Compound	Space group	System	Theory	Remark	Calculated least direct gap [eV]	experimental value
ZnLi2Ge	F-43m	-	r2SCAN+D3	-	1.20	-
rhombohedral Sb2Te3	R-3m	on the r2SCAN+rVV10 structure	B3LYP	it relaxed far from the starting structure	0.80	-
PtAs2	Pa-3	on the r2SCAN structure	HISS	-	1.68	-
galena (lead(II) sulfide)	Fm-3m	cell and ions relaxed in r2SCAN+rVV10	r2SCANh	-	0.96	smallest direct gap = 0.41 eV (rocksalt, 300 K, direct)
Heusler Ru2HfSn	Fm-3m	-	HSE06 hybrid DFT	-	0.40	-
kamiokite (Mo3Fe2O8)	-	-	LAK	-	0.29	band gap = 1.0 eV (polar hexagonal A2Mo3O8 (kamiokite type), single crystal, optical transmittance)
ZnNa2Ge2Se6	I4/mcm	cell and ions relaxed in r2SCAN+rVV10	G₀W₀@r2SCAN	-	2.97	-
niobium pentaiodide (NbI5)	P-1	-	HSE06 hybrid DFT	-	1.77	-